First-principles data

SrCaZrFeO6 in F-43m; DFT-PBE; lattice constant a 7.888 Å; density ρ 5.019 g/cc; average distance from each atom to its closest neighbor 2.080 Å
RuMnAs in P-62m, at 4.5 GPa; DFT-PBEsol; lattice constant a 6.398 Å; c-axis length 3.536 Å; density ρ 9.178 g/cc; average distance from each atom to its closest neighbor 2.472 Å; shortest Ru–neighbor distance in the first coordination shell 2.411 Å; maximum first-shell Ru–neighbour separation r_max 2.418 Å [measured: RuMnAs (P-62m) at ambient pressure: a = 6.516, c = 3.614 Å (diffraction)]
GeSc2SeTe3 in Imm2, +0.8% [010] uniaxial strain; DFT (r2SCAN); lattice constant a 5.772 Å; b 5.865 Å; c-axis length 11.70 Å; density ρ 5.237 g/cc; average distance from each atom to its closest neighbor 2.794 Å; shortest Ge–neighbor distance in the first coordination shell 2.820 Å
ordered Hf0.5Ti0.5S2 in P-3m1, biaxial ε∥ = -2%, (0001) plane; r2SCAN+D3(BJ); lattice constant a 3.452 Å; c-axis length 11.63 Å; density ρ 4.906 g/cc; average distance from each atom to its closest neighbor 2.463 Å; shortest Hf–neighbor distance in the first coordination shell 2.498 Å; maximum first-shell Hf–neighbour separation r_max 2.498 Å
NbPbO3 in Pm-3m; DFT-PBEsol; lattice constant a 4.039 Å; density ρ 8.773 g/cc; average distance from each atom to its closest neighbor 2.187 Å; shortest O–neighbor distance in the first coordination shell 2.019 Å; maximum first-shell O–neighbour separation r_max 2.019 Å
Mn2K2O3 in P21/c, biaxial ε∥ = -0.75%, (100) plane; DFT-PBE; lattice constant a 6.104 Å; b 6.404 Å; c-axis length 6.502 Å; density ρ 3.400 g/cc; average distance from each atom to its closest neighbor 2.217 Å; shortest O–neighbor distance in the first coordination shell 2.011 Å
NbZrF6 in Fm-3m, biaxial ε∥ = -0.5%, (111) plane; DFT-PBE; lattice constant a 8.358 Å; density ρ 3.393 g/cc; average distance from each atom to its closest neighbor 2.084 Å; shortest Zr–neighbor distance in the first coordination shell 2.082 Å; maximum first-shell Zr–neighbour separation r_max 2.082 Å; perpendicular strain ε⊥ along the (111) normal 0.926 %
ordered Sn0.5Ge0.5Te in Cm; DFT-PBEsol; lattice constant a 7.508 Å; b 4.301 Å; c-axis length 7.477 Å; density ρ 6.508 g/cc; average distance from each atom to its closest neighbor 2.928 Å; lattice angle β of the conventional cell 109.3 °
WAs2 in I4/mmm; PBE+D3(BJ); lattice constant a 3.124 Å; c-axis length 10.62 Å; density ρ 10.69 g/cc; average distance from each atom to its closest neighbor 2.657 Å
Tl2ClI in Amm2; rVV10; lattice constant a 5.040 Å; b 4.540 Å; c-axis length 12.52 Å; density ρ 6.622 g/cc; average distance from each atom to its closest neighbor 3.162 Å
As3Sb in Pm, at 1 GPa; DFT-PBEsol; lattice constant a 4.114 Å; b 3.905 Å; c-axis length 5.699 Å; density ρ 6.301 g/cc; average distance from each atom to its closest neighbor 2.574 Å; shortest As–neighbor distance in the first coordination shell 2.515 Å
PbCu2GeSe4 in I-4, biaxial ε∥ = -3%, (001) plane; DFT-PBE; lattice constant a 5.718 Å; c-axis length 12.54 Å; density ρ 5.855 g/cc; average distance from each atom to its closest neighbor 2.513 Å; shortest Cu–neighbor distance in the first coordination shell 2.467 Å; maximum first-shell Cu–neighbour separation r_max 2.468 Å
ordered Ge0.125Si0.875C in P3m1; DFT-PBE; lattice constant a 3.114 Å; c-axis length 20.39 Å; density ρ 3.543 g/cc; average distance from each atom to its closest neighbor 1.901 Å
ordered In0.5Ga0.5S0.25Se0.75 in R3m, biaxial ε∥ = +1.6%, (0001) plane; PBE+D3(BJ); lattice constant a 3.913 Å; c-axis length 47.89 Å; density ρ 5.005 g/cc; average distance from each atom to its closest neighbor 2.557 Å; shortest Se–neighbor distance in the first coordination shell 2.520 Å; maximum first-shell Se–neighbour separation r_max 2.634 Å
GeC5Si2 in Cm, -1% [100] uniaxial strain; DFT (r2SCAN); lattice constant a 9.766 Å; b 2.991 Å; c-axis length 5.229 Å; density ρ 4.160 g/cc; average distance from each atom to its closest neighbor 1.740 Å; shortest C–neighbor distance in the first coordination shell 1.569 Å
TeO3 in R-3c; DFT-PBE; lattice constant a 5.050 Å; c-axis length 13.23 Å; density ρ 5.988 g/cc [measured: a = 4.901, c = 13.03 Å (powder X-ray diffraction), density 5.07 g/cm³]
ζ′-SnAu5; DFT-PBE; lattice constant a 5.164 Å; c-axis length 14.74 Å; density ρ 16.15 g/cc; average distance from each atom to its closest neighbor 2.944 Å; shortest Sn–neighbor distance in the first coordination shell 2.982 Å; maximum first-shell Sn–neighbour separation r_max 3.010 Å [measured: a = 5.092, c = 14.333 Å (diffraction), density 16300 kg/m³, or 16.3 g/cm³ (ζ')]
Ni2PdCo in C2/m, -1% [100] uniaxial strain; DFT-PBE; lattice constant a 8.393 Å; b 2.604 Å; c-axis length 4.497 Å; density ρ 9.708 g/cc; average distance from each atom to its closest neighbor 2.507 Å; shortest Co–neighbor distance in the first coordination shell 2.505 Å
α-Bi2SeO5, biaxial ε∥ = -3%, (100) plane; r2SCAN+D3(BJ); lattice constant a 11.64 Å; b 15.79 Å; c-axis length 5.318 Å; density ρ 7.840 g/cc; average distance from each atom to its closest neighbor 1.926 Å; shortest O–neighbor distance in the first coordination shell 1.704 Å [measured: Bi2SeO5 (Aem2): a = 11.425, b = 16.244, c = 5.487 Å (293 K, diffraction, on the paper's own axes)]
hexagonal Gd2O3, +2.4% [0001] uniaxial strain; DFT-PBE; lattice constant a 3.722 Å; c-axis length 6.104 Å; density ρ 8.220 g/cc; average distance from each atom to its closest neighbor 2.323 Å; shortest Gd–neighbor distance in the first coordination shell 2.246 Å; maximum first-shell Gd–neighbour separation r_max 2.633 Å [measured: unstrained Gd2O3 (Ia-3): density 7630 kg/m³]
Cs2Rb2NCl in Pm; DFT-PBEsol; lattice constant a 8.004 Å; b 5.427 Å; c-axis length 10.17 Å; density ρ 3.669 g/cc; average distance from each atom to its closest neighbor 2.901 Å; lattice angle β of the conventional cell 95.15 °
PbSi2C2Sn in P3m1; rev-vdW-DF2; lattice constant a 3.161 Å; c-axis length 23.16 Å; density ρ 6.732 g/cc; average distance from each atom to its closest neighbor 2.126 Å; shortest Sn–neighbor distance in the first coordination shell 2.259 Å; maximum first-shell Sn–neighbour separation r_max 2.329 Å
NiPdGe2 in Pmn21, +4.5% [001] uniaxial strain; DFT-PBEsol; lattice constant a 3.358 Å; b 5.601 Å; c-axis length 6.260 Å; density ρ 8.754 g/cc; average distance from each atom to its closest neighbor 2.418 Å; shortest Ni–neighbor distance in the first coordination shell 2.425 Å
ordered Si0.5Sn0.5 in Imm2, +1% [100] uniaxial strain; DFT-PBEsol; lattice constant a 4.261 Å; b 4.247 Å; c-axis length 29.84 Å; density ρ 4.514 g/cc; average distance from each atom to its closest neighbor 2.567 Å; shortest Si–neighbor distance in the first coordination shell 2.455 Å